Computed values

Formula, Symmetry, Case, Method, Result, experiment
Mn2CsP2, "I4/mmm, tetragonal", -, DFT (PBE), a 3.818 angstrom; lattice parameter c 14.79 angstrom; ρ_calc 4.694 g/cm³; average nearest-neighbor distance ⟨dNN⟩ 2.550 angstrom, "a = 4.095, c = 14.204 Å (298 K, X-ray powder diffraction)"
Be2Si, "Fm-3m, cubic", +0.5% biaxial strain in the (001) plane, RPBE+D3, volume 12.1 A^3/atom, -